Na2WO4 in Fd-3m, +2.4% biaxial strain in the (001) plane; DFT-PBE; volume 14.6 Å³ per atom [observed: unstrained Na2WO4 (Fd-3m): volume = 13.59 Å³/atom (298 K, diffraction)]
beta-Sn in I41/amd, +1% biaxial strain in the (001) plane; DFT-PBE; density of states within about 0.2 eV of the Fermi level 0.475 states/eV per atom; mean Fermi velocity 12.81 10⁵ m/s
Ge11Sn3 in Cm; DFT (LDA); density of states within about 0.4 eV of the Fermi level 0.059 states/eV per atom
ZrTi2N3 in Immm, +1% biaxial strain in the (010) plane, other dimensions held; DFT-PBE; density of states within about 0.2 eV of the Fermi level 0.437 states/eV per atom; energy relative to the unstrained cell 3.942 meV/atom; mean in-plane stress, positive in tension 5.961 GPa
marshite (CuI); GFN1-xTB (tight binding); volume 29.7 Å³ per atom [observed: volume = 29.08 Å³/atom (diffraction)]
4H-Ge in P63/mmc, +3% biaxial strain in the (0001) plane; BLYP; energy relative to the unstrained cell 16.32 meV/atom; mean in-plane stress, positive in tension 3.232 GPa
ordered Al₁.₅Ga₀.₅O₃ in R3; DFT-PBEsol; hole mass (harmonic mean over directions) 1.797 m_e
W3MoSe6Te2 in P3m1, +0.75% biaxial strain in the (0001) plane; HSE06@PBE; theoretical smallest direct gap 1.667 eV
C54 TiSi₂; DFT (LDA); density of states within about 0.2 eV of the Fermi level 0.377 states/eV per atom
InZn₂AgSe₄ in I4̄2m; SevenNet-0 (machine-learned potential) (remark: without LO-TO splitting); highest zone-center phonon frequency 196 cm⁻¹
CuPt-ordered Ga2AsSb in R3m; DFT-PBEsol; volume 25.6 Å³ per atom
calcite-type MnCO₃; SCAN (remark: not the ground state); largest spin moment on one atom 4.583 μB [observed: ordered moment = 5 μB (calcite, for Mn)]
ZnCdCa in Ima2, (001) biaxial strain, ε = +1.5%; DFT-PBE; volume 24.6 Å³ per atom
delafossite RhCuO₂ in R3̄m, (0001) biaxial strain, ε = +3%; DFT-PBE; theoretical band gap 0.56 eV [observed: RhCuO2 (R-3m): optical gap = 1.9 eV (roughly, at an unstated temperature, by diffuse reflectance, on a powder)]
body-centered cubic Au; DFT-PBE (remark: doubtful); mean distance to the nearest neighbour 2.861 Å; mean distance from the Au site to its 8 nearest neighbours 2.861 Å
Li₆NBr₃ in I4/m, starting from the monoclinic Cm structure; SevenNet-l3i5+D3(BJ) (machine-learned potential); formation energy -1.22 eV per atom
Zr₂SSeTe₂ in P3m1; DFT (LDA); formation energy -1.12 eV per atom
CsCl-type AlRu, (001) biaxial strain, ε = -1.2%; WC; theoretical band gap 0.00 eV [observed: unstrained AlRu (Pm-3m): band gap = 0 eV (metallic, no gap)]
Y₂MgO₄ in I4/mmm; DFT-r2SCAN (remark: doubtful); hole mass (harmonic mean over directions) 1.261 m_e
Sc2In2GaN5 in Cm, +4.5% shear strain between [100] and [010]; DFT-PBEsol; energy relative to the unstrained cell 4.633 meV/atom; shear stress 2.557 GPa
cubic perovskite ZnRbF₃ in Pm3̄m; DFT-PBEsol; theoretical smallest direct gap 5.102 eV
RhRu₅NbTa in Pmm2; DFT-PBE; volume 14.7 Å³ per atom
AlGa₃PAs₃ in Amm2, under uniaxial strain of -1.6% in the [010] direction; DFT (LDA); mean electron effective mass 0.08 electron masses
CoAsO₃ in R3c, (0001) biaxial strain, ε = +3%; DFT-PBEsol; lattice constant a 5.401 Å; lattice constant c 12.74 Å; density 5.628 g/cm³; mean distance to the nearest neighbour 1.931 Å; longest distance from O to its first shell of neighbours 1.956 Å